* InTaO4 (Cmmm), -2% biaxial strain in the (100) plane: DFT-PBE (remark: without LO-TO splitting) maximum zone-center phonon frequency (no LO-TO splitting) 793 cm-1; vs measured: unstrained InTaO4 (P2/c): highest zone-centre phonon 829 cm⁻¹ (powder, Raman scattering)